Within PBE+U, Na2SnCr3O8 [P63mc] is found to have an atomic volume of 11.7 Å^3/atom.
Within PBE0@PBE, GeBiSb$_3$Te$_7$ [P3m1, no. 156] (biaxially strained by +1.5% in the (0001) plane) (remark: doubtful: the step to a band edge, which was taken from another method's bands, may not hold here) is found to have a theoretical E$_g$^dir of 0.709 eV.
Li$_2$NbOsS$_6$ [R3, no. 146] was studied in DFT (PBE), where its atomic volume equals 18.1 Å^3/atom.
Within DFT (PBE), Sn$_2$GeSiO$_8$ [P2/m, no. 10] (biaxially strained by -3% in the (001) plane) is found to have a theoretical E$_g$^dir of 2.018 eV.
A sheet of PbSb2Te4 was studied in HSE03, where its valence band maximum below the vacuum level equals 5.25 eV.
Within TPSS, a 2D slab of WMo$_2$S$_6$ (under an in-plane biaxial strain of +1.2%) is found to have an effective mass of electrons of 0.38 m₀.
B20 osmium monosilicide (biaxially strained by +1% in the (111) plane) was studied in DFT (PBE), where its atomic volume equals 13.9 Å^3/atom. In the lab, unstrained OsSi (P213) shows a volume of 13.22 Å³/atom (diffraction).
Within DFT (PBEsol), HfSi2O6 [C2/c] is found to have a theoretical E$_g$^dir of 5.470 eV.
LaNbO$_3$ [Pm$\bar{3}$m, no. 221] was studied in DFT (PBEsol) (remark: without LO-TO splitting), where its ω$_{max}$(Γ) equals 642 cm^-1.
Ti$_2$NiZn [P4/mmm, no. 123] was studied in r2SCAN meta-GGA, where its average DOS within approximately ±0.2 eV of the Fermi level equals 1.159 states/eV per atom and its avg. Fermi velocity v$_F$ equals 2.204 10⁵ m/s.
Within DFT (PBEsol), MgFeCr$_4$O$_8$ [Imm2, no. 44] (uniaxial strain ∥ [100]: +1.5%) (remark: doubtful) is found to have an average DOS within approximately ±0.4 eV of the Fermi level of 0.240 states/eV per atom and a near-E$_F$ spin polarization of -97.18 %.
Be$_3$CS [P3m1, no. 156] was studied in HSE06@PBE, where its theoretical band gap equals 2.25 eV.
Within revPBE, gallium arsenide (GaAs) (biaxially strained by -3% in the (001) plane) is found to have an E$_{strained}$ − E$_{unstrained}$ of 15.09 meV atom⁻¹ and an average of the two in-plane principal stresses (tension taken as positive) of -3.424 GPa.
Cd$_3$BiSb [Cmme, no. 67] was studied in DFT (PBE), where its ρ equals 6.635 g/cm³, its mean distance to the closest neighbouring atom equals 2.972 angstrom, its a equals 9.196 angstrom, its lattice parameter b equals 10.20 angstrom, its lattice parameter c equals 7.126 angstrom and its mean bond length between the Bi site and its 6 nearest neighbours equals 3.085 angstrom.
Within r2SCAN meta-GGA, Ba$_2$ZrTiTe$_6$ [P$\bar{3}$m1, no. 164] is found to have an average DOS within approximately ±0.2 eV of the Fermi level of 0.405 states/eV per atom.
Within HSE06@PBE, Cd$_3$ZnSe$_4$ [Cm, no. 8] (biaxially strained by +2% in the (010) plane) is found to have a theoretical band gap of 1.36 eV.
Within DFT (PBEsol), SnGeSi$_6$O$_{16}$ [C2, no. 5] (biaxially strained by -1% in the (010) plane) is found to have an effective mass of electrons of 0.77 m₀.
Within HSE06@PBE, Sb2Se3 [Pnma] (+3% uniaxial strain along [010], other dimensions held) is found to have a theoretical E$_g$^dir of 1.206 eV. When unstrained Sb2Se3 (orthorhombic, Pnma) is measured, the smallest direct gap is 1.17 eV (298 K).
Within rSCAN, ScBiFe$_2$O$_6$ [R3, no. 146] is found to have a net spin moment of 0.00 Bohr magnetons per atom.
CuPt-ordered InAlP$_2$ was studied in GLLB-SC, where its hole effective mass (harmonic mean over directions) equals 0.308 m₀.
MgZnO$_2$ [R$\bar{3}$m, no. 166] was studied in WC, where its theoretical E$_g$^dir equals 2.673 eV. Measurements on MgZnO2 (alloy, P63mc) find a band gap of 4.5 eV (film).
Within LAK, Ga$_2$Al$_4$NP$_5$ [P3m1, no. 156] (remark: doubtful: it includes the strain energy of another functional's geometry) is found to have a heat of formation of -0.60 eV per atom.
Ga$_4$TeSe$_2$S [P3m1, no. 156] was studied in DFT-LDA, where its hole effective mass (harmonic mean over directions) equals 0.232 m₀, its G$_{VRH}$ equals 19.09 GPa, its isotropic Young's modulus in the Voigt–Reuss–Hill (VRH) scheme equals 47.89 GPa, its second-order elastic constant C$_{11}$ equals 98.97 GPa and its second-order elastic constant C$_{12}$ equals 25.87 GPa.
PtNi$_3$Zn$_4$ [R3, no. 146] (cell parameters taken from PtNi$_3$Al$_4$) was studied in WC, where its average DOS within approximately ±0.2 eV of the Fermi level equals 0.526 states/eV per atom.
indium tantalate (InTaO$_4$) [Cmmm, no. 65] was studied in DFT (PBE), where its hole effective mass (harmonic mean over directions) equals 2.033 m₀.
Within DFT (PBEsol), PbSiGe2 [P3m1] (-0.8% uniaxial strain along [1-100]) is found to have an E$_{strained}$ − E$_{unstrained}$ of 0.494 meV atom⁻¹ and a stress along the uniaxial loading direction (positive for tension) of -0.668 GPa.
HfZrGe$_2$O$_8$ [I$\bar{4}$, no. 82] (biaxially strained by -1.5% in the (001) plane) was studied in DFT (PBE), where its theoretical band gap equals 3.98 eV.
Within Stillinger-Weber (force field), Cd$_2$STe [P3m1, no. 156] (38% unlike-species pairs, P3m1 ordering) is found to have an E$_{rel}$ (reference: P3m1 ordering, 25% unlike pairs) of 0.096 meV atom⁻¹.
Within DFT (PBEsol), LiPd$_2$Sn [Fm$\bar{3}$m, no. 225] is found to have an average DOS within approximately ±0.2 eV of the Fermi level of 0.398 states/eV per atom and an avg. Fermi velocity v$_F$ of 8.648 10⁵ m/s.
Bi$_2$RuFeO$_6$ [R3, no. 146] (biaxially strained by -1% in the (0001) plane) was studied in r2SCAN meta-GGA, where its net spin moment equals 0.49 Bohr magnetons per atom.
Within r2SCAN meta-GGA, calcium selenide (CaSe) [Fm$\bar{3}$m, no. 225] (cell parameters taken from PbSe) is found to have a hole effective mass (harmonic mean over directions) of 0.469 m₀.
Cd2SSe [R3m] was studied in WC, where its theoretical E$_g$^dir equals 0.558 eV.